| crystal | space group | system | theory | remark | result | lab value |
|---|---|---|---|---|---|---|
| C15 TaV2 | No. 227 | -1% uniaxial strain parallel to [110] | r²SCAN+SOC | - | theoretical bandgap 0.00 eV | unstrained TaV2 (C-15, Fd-3m): band gap = 0 eV (a metal, no gap) |
| trigonal S4 Se2 Ti3 | No. 156 | using the Ge3S4Se2 cell parameters | DFT (LDA) | - | DOS near E_F (about ±0.2 eV) 0.239 states/eV per atom | - |
| monoclinic Ge1 S1 Se1 Sn1 | No. 8 | - | DFT-PBEsol | - | average bond length from S to its 3 closest atoms 2.573 Å | - |
| hexagonal As1 Ca3 N1 | No. 194 | - | PET-MAD-S 1.6 (machine-learned potential) | - | volume 22.1 Å3/atom | As1 Ca3 N1 (Pnma): volume = 21.54 Å³/atom (diffraction) |
| BiSbSeTe2 | P2/m | +1.5% uniaxial strain along [010] | DFT (LDA) | without LO-TO splitting | highest phonon wavenumber at q = 0 (without LO–TO splitting) 166 1/cm | - |
| ScZr2AgCu2Al3 | Amm2 | - | PET-OMAD-S (machine-learned potential) | without LO-TO splitting | highest phonon wavenumber at q = 0 (without LO–TO splitting) 323 1/cm | - |
| monoclinic As4 Ga2 In3 P1 | No. 8 | - | HSEsol | - | electron band mass 0.05 m_e | - |
| monoclinic ordered Zr0.5Ti0.5V5 | No. 12 | - | DFT (LDA) | - | DOS near E_F (about ±0.4 eV) 1.662 states/eV per atom | - |